First-principles data

When In4Al3NP6 [R3m] is calculated with PBEsol (remark: without LO-TO splitting), the top zone-centre optical mode is 513 cm⁻¹.
When CdCu2SiSe4 [No. 121] is calculated with MACE-MPA-0 (machine-learned potential), the formation enthalpy is -0.39 eV/atom.
We ran LDA on ZrNi2Si2 [I4/mmm] and found that its formation enthalpy is -0.92 eV/atom.
We ran PET-MAD-S 1.6 (machine-learned potential) on VGe2 (vanadium digermanide) [No. 139] (strained +3.6% in shear between [001] and [110]) (remark: without LO-TO splitting) and found that its top zone-centre optical mode is 262 cm⁻¹.
When HfTi3Si2 [P-3m1] is calculated with MACE-MPA-0 (machine-learned potential), the lowest zone-centre optic mode frequency (negative when imaginary) is 128.2 cm⁻¹.
We ran PBEsol on ordered RaSr0.5Ca0.5Br4 [No. 12] and found that its me* is 0.30 mₑ.
When NaBaP [P-62m] is calculated with PBEsol, the Debye characteristic temperature from elastic data is 272.8 K.
When In2Al2N3Sb [No. 6] is calculated with PBEsol, the near-Fermi-level density of states (DOS, window half-width ≈ 0.4 eV) is 0.184 states/eV per atom and the max. Γ phonon freq. (computed cell) is 697.6 cm⁻¹.
When BaAuO2 [P63/mmc] (+1.12% shear strain between [0001] and [11-20]) is calculated with HSE06 (remark: doubtful: the run may have ended in a false, metastable or unconverged electronic or spin state), the lowest zone-centre optic mode frequency (negative when imaginary) is -529.8 cm⁻¹.
When ordered In0.4Ga0.4Al0.2P [No. 119] is calculated with HSE06 (remark: doubtful), the me* is 0.20 mₑ.
As measured, unstrained HfSi (Pnma) has a volume of 16.97 Å³/atom (diffraction). When FeB-type hafnium monosilicide (+1.5% (100) biaxial strain) is calculated with PBEsol, the volume per atom is 17.0 Å³ per atom.
We ran HSE12 on Co2Ga2Ge [No. 164] and found that its lowest zone-centre optic mode frequency (negative when imaginary) is 150.9 cm⁻¹.
When Ca2Co4B4ON [Cmmm] is calculated with HSE06 (remark: doubtful: the cells may be in different spin or electronic states, so their differences needn't come from the stated change), the mixing enthalpy with respect to I4/mmm CaCo2B2N and I4/mmm CaCo2B2O is 61.37 meV per atom.
We ran PBEsol on YInN2 [No. 141] (remark: doubtful: two programs disagree under PBEsol) and found that its ε(0) is 49.2.
When IrAg2CuAl4 [P3m1] (-1.6% uniaxial strain along [11-20]) is calculated with r²SCAN, the unit-cell edge length a is 4.234 Å, the unit cell dimension c is 8.160 Å, the theoretical density is 7.693 g/cm3, the average nearest-neighbour interatomic distance is 2.541 Å, the shortest Cu–neighbor distance in the first coordination shell is 2.425 Å and the distance from copper to the furthest atom in its first coordination sphere is 2.981 Å.
When Al3NP2 [P3m1] (-3% biaxial strain in the (0001) plane) is calculated with PET-OMat-S+D3(BJ) (machine-learned potential), the strain energy is 18.28 meV per atom and the mean in-plane stress (negative in compression) is -5.951 GPa.
When Ba4Sn2SeS7 [P1] is calculated with PBEsol, the bulk modulus is 27 GPa.
When Ga4NP2Sb [No. 156] (-1% axial strain in the [1-100] direction) is calculated with HISS, the near-Fermi-level density of states (DOS, window half-width ≈ 0.2 eV) is 0.061 states/eV per atom, the strain energy is 0.259 meV per atom and the longitudinal stress in uniaxial tension (+) or compression (−) is -0.822 GPa.
When YCoAl5 [No. 123] is calculated with PBEsol (remark: without LO-TO splitting), the top zone-centre optical mode is 390 cm⁻¹.
We ran MGGAC on K2CdTe2 [No. 72] and found that its calculated lowest direct band-gap energy E_dir is 3.083 eV.
When CrIrS [No. 63] is calculated with vdW-DF2 (remark: without LO-TO splitting), the top zone-centre optical mode is 328 cm⁻¹.
When Ba2TiPtO6 [No. 225] (constrained to the Ba2ZrPtO6 lattice) is calculated with DD-r²SCANH+SOC, the calculated lowest direct band-gap energy E_dir is 2.117 eV.
When KNaLiAs [No. 160] is calculated with PBEsol, the elastic constant C44 is 6.48 GPa, the ν (Hill average) is 0.223, the aggregate compressional wave velocity VP is 3.815 km/s, the speed of sound (shear waves, polycrystal) is 2.278 km/s and the Debye characteristic temperature from elastic data is 248.3 K.
Experimentally, VS (P63/mmc) has a volume of 14.21 Å³/atom (diffraction). We ran r²SCAN+rVV10 on VS [Cm] and found that its volume per atom is 13.9 Å³ per atom.